Simulation summary

Q: What does DFT-PBEsol give for the CaPdBi(100) surface (space group Pnma) (film thickness 11.1 Å)?
A: The E_surf is 0.89 J m-2.

Q: What does PET-OMat-S (machine-learned potential) give for the Ca₃Mg₄(0001) surface (space group P6₃/m) (film thickness 10.9 Å)?
A: The E_surf is 0.48 J m-2.

Task: estimate the DFT (LDA) result for neutral V_Ag in Mg₆RhAg (space group I4/mmm) (calculated in a cell of 72 atoms).
Answer: average DOS within approximately ±0.4 eV of the Fermi level 0.355 states/eV per atom

Task: estimate the DFT-HSE06 result for the CaIrP(110) surface (space group I4₁md) (film thickness 11.7 Å).
Answer: average DOS within approximately ±0.2 eV of the Fermi level 0.262 states/eV per atom

Q: What does SevenNet-0 (machine-learned potential) give for TiNb₂V (space group F-43m)?
A: The formation enthalpy is 0.06 eV per atom.

Task: estimate the DFT-PBEsol result for the Ti₃Nb₂C₄(001) surface (space group C2/m) (film thickness 19.6 Å).
Answer: E_surf 2.64 J m-2

Task: estimate the DFT-r2SCAN result for the Y₃ScIr₄(110) surface (space group P4/mmm) (film thickness 11.6 Å).
Answer: E_vac − EF 3.72 eV

Q: What does MACE-MPA-0 (machine-learned potential) give for Ga8AsP3Sb4 (space group C2/m)?
A: The aggregate shear-wave velocity VS is 2.009 km s⁻¹ and the Debye temperature ΘD from the average sound velocity is 243.7 K.

Q: What does SOGGA give for the Ti₆WIr₅(010) surface (space group Cmmm) (film thickness 12.9 Å)?
A: The computed band gap is 0.00 eV.

Q: What does MS-B86bl give for GaSi₃Sn₄Bi₄ (space group Cm) (remark: doubtful: it includes the strain energy of another functional's geometry)?
A: The energy of mixing ΔE_mix (reference states: GaSnBi and SiSnBi, both in space group I4mm) is 3.576 meV atom⁻¹.

When undoped GeSe2 (P21/c) is measured, the band gap is 2.74 eV (at an unstated temperature).
Task: estimate the DFT-PBEsol result for Zn_Ge in cristobalite-like GeSe₂ (space group I-42d) (25% Zn doping).
Answer: computed largest Eg near the Fermi energy 0.706 eV and computed energy separation between the highest filled and lowest empty states 0.706 eV

Task: estimate the r²SCAN+rVV10 result for SrCaNb₂O₆ (space group I-42m).
Answer: average DOS within approximately ±0.2 eV of the Fermi level 0.285 states/eV per atom